DFT results

* orthorhombic Mg2Cd2ZnSe5 (Imm2): LDA atomic volume 26 Å³ per atom
* tetragonal Zr4LiZn3 (P4/mmm): r2SCAN atomic volume 18 Å³ per atom
* rhombohedral ZnGaAsS (R3m), ε_biax = +2.25% in the (0001) plane: r2SCAN atomic volume 22 Å³ per atom
* rhombohedral Zr3N2 (R-3m), +1.2% strain applied along the [1-100] axis: PET-MAD-S 1.6 (machine-learned potential) atomic volume 15 Å³ per atom
* orthorhombic Ca2Mg2SiGe (Pmc21): MACE-MPA-0 (machine-learned potential) atomic volume 23 Å³ per atom
* cubic Nb3Ir (Pm-3n): PBEsol atomic volume 17 Å³ per atom; vs experimental value: volume = 16.92 Å³/atom (diffraction)
* monoclinic LiH2I (P21/m): HSE06+D3 (remark: doubtful) atomic volume 19 Å³ per atom
* Mg2Pb2SnS5 (R3m), at 2 GPa: PBEsol atomic volume 21 Å³ per atom
* monoclinic Nb2Ti2CN (Pm): PBEsol (remark: doubtful: it relaxed to a cell whose proportions differ from the given one's by over 8%) atomic volume 13 Å³ per atom
* rhombohedral TeSeO6 (R-3), -1.2% strain applied along the [0001] axis: PBEsol atomic volume 11 Å³ per atom
* In5Sn (Cmmm): LDA atomic volume 25 Å³ per atom
* Sn4Ge7C (P3m1): PET-OMat-S (machine-learned potential) atomic volume 26 Å³ per atom
* RbCaH2F (P4/mmm), +1.6% uniaxial strain along [100]: LDA atomic volume 17 Å³ per atom
* tetragonal Cu2CoSnS4 (I-42m): r2SCAN+rVV10 (remark: not the ground state) atomic volume 19 Å³ per atom; vs experimental value: volume = 19.63 Å³/atom (diffraction)
* CN6O (Pnma), at 8 GPa: MACE-MPA-0+D3(BJ) (machine-learned potential) atomic volume 10 Å³ per atom; vs experimental value: CN6O (Pnma) at ambient pressure: volume = 13.58 Å³/atom (150 K, diffraction)
* trigonal HfZrTiSe6 (P312), at 0.5 gigapascals: vdW-DF-cx atomic volume 23 Å³ per atom
* tetragonal Sr4OSe3 (P4/mmm): r2SCAN atomic volume 28 Å³ per atom
* monoclinic NaLiZrSe3 (C2/m): PBEsol atomic volume 22 Å³ per atom
* cubic Bi2Ir (Fm-3m): optB88-vdW atomic volume 26 Å³ per atom
* N (C2/c), at 2 GPa: rVV10 atomic volume 16 Å³ per atom
* tetragonal Si3GeSn2 (I-4m2), ε_biax = +1% in the (001) plane: LDA atomic volume 25 Å³ per atom
* tetragonal MgZn4STe4 (I-4): PBEsol atomic volume 27 Å³ per atom
* orthorhombic GaScInN3 (Imm2): mBEEF atomic volume 11 Å³ per atom
* monoclinic TlCdFBr2 (P21/m): rVV10 atomic volume 27 Å³ per atom